Simulation summary

- MnTiBa$_{2}$O$_{6}$ [#225]: WC (remark: not the ground state) largest spin moment on one atom 2.519 μB
- zinc-blende GdO, (110)-oriented surface, 5.7 Å slab: r2SCAN (remark: not the ground state) largest spin moment on one atom 6.840 μB
- Al$_{3}$PSb$_{2}$ [#8], substitutional Sn impurity at the Al site (Sn$_{\mathrm{Al}}$) (next to 2 P and 2 Sb), 1 out of 15: HSE06 largest spin moment on one atom 0.161 μB
- O3-type CrNaS$_{2}$, (11$\bar{2}$0)-oriented surface, 8.8 Å slab: HSEsol largest spin moment on one atom 2.909 μB
- defect chalcopyrite Ga$_{2}$HgSe$_{4}$ [#82], neutral Se antisite on the Ga site (Se$_{\mathrm{Ga}}$) (site 2 of 2), supercell size: 35 atoms: r²SCAN+D4 (remark: doubtful: the result may have an error that comes from the set-up or the analysis) largest spin moment on one atom 0.243 μB
- NbTiO$_{4}$ [#113]: r2SCAN largest spin moment on one atom 0.397 μB
- CoSnO3 [R32]: PBE largest spin moment on one atom 2.455 μB
- CdPbSSe [#156], substitutional Bi impurity at the Cd site (Bi$_{\mathrm{Cd}}$), 1 out of 9: r²SCANh largest spin moment on one atom 0.203 μB
- hübnerite (WMnO4): PBE+U largest spin moment on one atom 4.464 μB [observed: ordered moment 4.42 μB (for Mn)]
- TiSrO$_{3}$ [#160], neutral vacant Ti site (Vac$_{\mathrm{Ti}}$), supercell size: 35 atoms: LDA largest spin moment on one atom 0.378 μB
- MgSr$_{2}$H$_{6}$ [#164], neutral vacant H site (Vac$_{\mathrm{H}}$), supercell size: 27 atoms: PW91 largest spin moment on one atom 0.053 μB
- ilmenite-type TiCoO$_{3}$, (0001)-oriented surface, 4.7 Å slab: PBEsol+U largest spin moment on one atom 2.548 μB
- perovskite MnCaO$_{3}$ [#62]: PBE (remark: not the ground state) largest spin moment on one atom 2.694 μB [observed: ordered moment 2.7 μB (perovskite, for Mn, 97% of Mn as Mn4+)]
- YNbO4 [P2/c], neutral H interstitial, 24-atom cell: PBEsol (remark: doubtful) largest spin moment on one atom 0.441 μB
- FeTlCs$_{2}$F$_{6}$ [#225], (110)-oriented surface, 6.6 Å slab: PBE largest spin moment on one atom 3.850 μB
- Au$_{2}$O$_{3}$ [#43], substitutional N impurity at the O site (N$_{\mathrm{O}}$) (2-fold site), 16.7% N substitution: PBE (remark: doubtful) largest spin moment on one atom 0.587 μB
- GaMo$_{4}$Se$_{4}$S$_{4}$ [#8]: PBE largest spin moment on one atom 0.165 μB
- ZrHfGe$_{2}$O$_{8}$ [#82], neutral vacant Ge site (Vac$_{\mathrm{Ge}}$) (site 1 of 2), supercell size: 24 atoms: PBE (remark: doubtful) largest spin moment on one atom 0.427 μB
- CrF$_{2}$ [#14], (001)-oriented surface, 4.7 Å slab: PBE largest spin moment on one atom 3.781 μB
- VBiP$_{2}$Br$_{2}$ [#6], free-standing 2D crystal, 1L: PBE+D3(BJ) largest spin moment on one atom 0.230 μB
- Mn2AsPS6, sheet: BLYP largest spin moment on one atom 1.931 μB
- O3-CrNaO$_{2}$ [#166]: PBEsol (remark: not the ground state) largest spin moment on one atom 2.423 μB
- mawbyite (H$_{2}$PbFe$_{2}$As$_{2}$O$_{10}$): r2SCAN (remark: not the ground state) largest spin moment on one atom 3.953 μB
- SnHgCO [#160], neutral vacant Hg site (Vac$_{\mathrm{Hg}}$), supercell size: 64 atoms: HSE06 largest spin moment on one atom 0.446 μB
- NiCoFe$_{2}$ [#47], (110)-oriented surface, 6.1 Å slab: PBEsol largest spin moment on one atom 2.687 μB
- ZnAgCeAs$_{2}$ [#156]: PBE largest spin moment on one atom 0.896 μB
- Co2FeSi [Fm-3m]: LAK largest spin moment on one atom 3.134 μB [observed: ordered moment 2.6 μB (L2_1 full Heusler, for Fe, 300 K, XMCD at L2)]
- ReMoHfWSe$_{8}$ [#25]: r²SCAN+rVV10 (remark: doubtful) largest spin moment on one atom 0.417 μB
- KFeSe2 [C2/c]: PBE largest spin moment on one atom 3.226 μB [observed: ordered moment 3 μB (for Fe, moment perpendicular to chain)]
- GdKOSe [#160], (11$\bar{2}$0)-oriented surface, 5.8 Å slab: PBE largest spin moment on one atom 6.773 μB
- orthorhombic Ba$_{2}$SiO$_{4}$, substitutional La impurity at the Ba site (La$_{\mathrm{Ba}}$) (20-fold site), 1 out of 8: PBEsol (remark: doubtful) largest spin moment on one atom 0.183 μB
- MnLaAs [#129], (100)-oriented surface, 4.0 Å slab: PBEsol largest spin moment on one atom 0.928 μB